{"formula": "beta-Si3N4", "sg": "P63/m", "case": "+2% biaxial strain in the (0001) plane, other dimensions held", "xc": "r2SCAN", "calculated band gap [eV]": 4.84, "measured": "unstrained Si3N4 (amorphous): band gap = 5.0 eV (298 K)"}
{"formula": "TiZnMnO₄", "sg": "No. 74", "case": "uniaxial [001] strain of -1.5%", "xc": "SevenNet-0 (machine-learned potential)", "mean atomic volume [Å³ per atom]": 11.6}
{"formula": "14H-SiC", "case": "under biaxial strain of +3% in the (101̄0) plane, other dimensions fixed", "xc": "Vashishta (force field)", "energy relative to the unstrained structure [meV/atom]": 28.15, "half-trace of the in-plane stress tensor (compression negative) [GPa]": 13.26}
{"formula": "ordered Cd₀.₅Zn₀.₅Te", "sg": "No. 156", "case": "biaxial ε∥ = +2%, (0001) plane", "xc": "r2SCAN", "out-of-plane strain normal to (0001) [%]": -1.181}
{"formula": "Zn₂NBr", "case": "isolated sheet, -1% in-plane biaxial strain", "xc": "LDA", "energy relative to the unstrained structure [meV/atom]": 2.472, "average in-plane stress σ2D (+ tensile, − compressive) [N/m]": -1.596}
{"formula": "Te-I", "xc": "revPBE+D3(BJ)", "mean atomic volume [Å³ per atom]": 30.7, "measured": "volume = 33.77 Å³/atom (diffraction)"}
{"formula": "Co", "sg": "Fm-3m", "case": "-1.5% uniaxial strain along [110], other dimensions held", "xc": "EAM (force field)", "energy relative to the unstrained structure [meV/atom]": 2.742, "uniaxial stress σ (positive in tension) [GPa]": -5.328}
{"formula": "LaSb₃O₈", "sg": "No. 8", "case": "keeping the LaBi₃O₈ lattice", "xc": "PBEsol", "conduction-band effective mass [m₀]": 1.44}
{"formula": "CdI2-type HfSe₂", "xc": "PBEsol0", "calculated lowest direct bandgap [eV]": 2.813, "measured": "smallest direct gap = 2.02 eV (1T, reflectivity)"}
{"formula": "ordered ZnS₀.₅Se₀.₅", "sg": "No. 8", "xc": "r2SCAN", "mean Zn-site bond distance (CN = 4) [Å]": 2.394}
{"formula": "ZnSiN2", "sg": "R3m", "xc": "PBE+D3(BJ)", "lowest zone-center optical phonon frequency (negative if imaginary) [cm⁻¹]": 162.7}
{"formula": "Sn₂GeC", "sg": "No. 115", "xc": "LDA", "mean atomic volume [Å³ per atom]": 21.6}
{"formula": "Mn₃Mg₂O₅", "sg": "No. 12", "xc": "PBE+U", "a-axis length [Å]": 5.347, "lattice parameter b [Å]": 3.114, "length of lattice vector c [Å]": 12.93, "lattice parameter β (conventional cell) [degrees]": 98.10}
{"formula": "GaSb-I", "case": "at 3 GPa", "xc": "PBEsol", "a-axis length [Å]": 6.008, "density [g/cm3]": 5.864, "⟨dNN⟩ [Å]": 2.602, "mean Sb-site bond distance (CN = 4) [Å]": 2.602, "measured": "GaSb (cubic, F-43m) at ambient pressure: a = 6.094 Å (298 K); GaSb (zincblende, F-43m) at ambient pressure: density = 5.614 g/cm³"}
{"formula": "ScSbSe₂Te", "sg": "No. 160", "xc": "MACE-MPA-0+D3(BJ) (machine-learned potential)", "incompressibility [GPa]": 33}
{"formula": "MoReS2Se2", "case": "sheet", "xc": "PBE", "a-axis length [Å]": 3.194, "lattice parameter b [Å]": 5.655, "⟨dNN⟩ [Å]": 2.438, "thickness t measured between outermost atomic centres [Å]": 3.471}
{"formula": "HgTm", "sg": "No. 221", "xc": "PBE+D3+U", "remark": "doubtful: the average over energy may be far from the value at the Fermi level itself, and can even change the other way", "DOS near EF (about ±0.2 eV) [states/eV per atom]": 3.979, "mean carrier speed at the Fermi energy [10⁵ m/s]": 1.081, "spin polarisation near the Fermi level [%]": -87.11}
{"formula": "FeCoPt", "sg": "P3m1", "xc": "EAM (force field)", "G_Hill [GPa]": 48.36, "polycrystalline Young's modulus (Hill) [GPa]": 133.0, "elastic tensor component C11 [GPa]": 282.4, "elastic tensor component C12 [GPa]": 152.1, "elastic tensor component C13 [GPa]": 114.2, "elastic tensor component C33 [GPa]": 269.1}
{"formula": "GeSb₂Te₄", "sg": "No. 160", "xc": "optB88-vdW", "remark": "doubtful: it includes the strain energy of another functional's geometry", "energy relative to the R3̄m phase [meV/atom]": -109.8}
{"formula": "TiSe₂", "case": "isolated sheet", "xc": "SevenNet-0 (machine-learned potential)", "formation energy per atom [eV per atom]": -1.14}
{"formula": "ordered SnS₀.₂₅Se₀.₇₅", "sg": "No. 2", "xc": "r²SCAN+rVV10", "remark": "doubtful: the k-mesh, or the interpolation on it, may be too coarse", "formation energy per atom [eV per atom]": -0.49}
{"formula": "GeO", "case": "sheet", "xc": "HSE06", "valence band maximum below the vacuum level [eV]": 6.30}
{"formula": "SnHfSr₂O₆", "sg": "No. 83", "xc": "PBEsol", "remark": "doubtful", "conduction-band effective mass [m₀]": 0.37}
{"formula": "AuLiO", "sg": "No. 67", "xc": "SCAN", "calculated lowest direct bandgap [eV]": 1.611}